First-principles data

BaB$_{5}$O$_{4}$ [Pmn2$_{1}$] was studied in DFT (PBEsol), where its bulk modulus K equals 144 GPa.

Within r²SCAN+U, Ba8Mn3Os4WO24 [R-3m] is found to have a D$_{calc}$ of 7.73 g/cc and a decomposition energy (negative if stable) of -1 meV/atom.

Within DFT (r2SCAN), Tl$_{5}$PbSi$_{3}$ [Cmce] is found to have a cell volume per atom of 27 Å³ per atom.

Within DFT (r2SCAN), InTiO [C2] is found to have a D$_{calc}$ of 6.23 g/cc, a crystal binding energy relative to isolated atoms of 5.14 eV atom⁻¹ and a density of states at the Fermi energy of 0.24 per eV per atom.

Within r²SCAN+rVV10, indium monoselenide [C2/m] is found to have a bulk modulus K of 14 GPa. As measured, InSe (3-layer polytype, R3m) has a bulk modulus of 35 GPa (ultrasonic measurement).

strontium tetraborate [P4$_{1}$2$_{1}$2] was studied in hybrid DFT (HSE06), where its E$_{form}$ equals -2.7 eV atom⁻¹. In experiments on SrB4O7 (orthorhombic, Pmn21), the formation enthalpy is -3332.6 kJ/mol, or -2.8783 eV/atom (298 K).

Within r²SCAN+U, NiMoO$_{3}$ [C2] is found to have a cell volume per atom of 11 Å³ per atom.

Within DFT (r2SCAN), a (100)-oriented surface of Ba$_{4}$Bi$_{2}$Te [I$\bar{4}$2d] is found to have a surface energy σ of 0.5 J m-2.

Pb2ScRuO6 [C2/m] was studied in DFT (r2SCAN), where its net magnetization equals 0.0 μB/atom.

Within DFT (r2SCAN), NaMg$_{4}$ [I4/mmm] is found to have a D$_{calc}$ of 1.52 g/cc, a decomposition energy (negative if stable) of 149 meV/atom, a crystal binding energy relative to isolated atoms of 1.44 eV atom⁻¹ and a density of states at the Fermi energy of 0.45 per eV per atom.

Within DFT (r2SCAN), CuGaAl$_{2}$O$_{5}$ [Pmn2$_{1}$] is found to have a net magnetization of 0.0 μB/atom.

Cs3K7BaSb4 [R3m] was studied in hybrid DFT (HSE06), where its computed energy gap equals 1.4 eV.

Within DFT (r2SCAN), Mg$_{2}$IrO$_{4}$ [C2/m] is found to have a D$_{calc}$ of 7.21 g/cc, a crystal binding energy relative to isolated atoms of 5.12 eV atom⁻¹ and a density of states at the Fermi energy of 0.155 per eV per atom.

Within DFT (r2SCAN), Ni$_{2}$VSi [P6$_{3}$/mmc] is found to have an E$_{form}$ of -0.4 eV atom⁻¹.

Within DFT (r2SCAN), TaFe$_{3}$ [Cmcm] is found to have a maximum local magnetic moment of 2.79 μ_B, a saturation magnetization of 1.27 T and a magnitude of the spin polarization at the Fermi level of 4 %.

Within DFT (r2SCAN), CuZn$_{2}$O$_{3}$ [C2/c] is found to have a net magnetization of 0.0 μB/atom.